Computed values

bcc niobium; r2SCAN meta-GGA; volume: 18.0 Å³/atom [measured: volume = 17.98 Å³/atom (diffraction)]
2H-silicon carbide, (10-10) in-plane biaxial strain of +1%; DFT (PBE); volume: 10.7 Å³/atom [measured: unstrained SiC (P63mc): volume = 10.34 Å³/atom (diffraction)]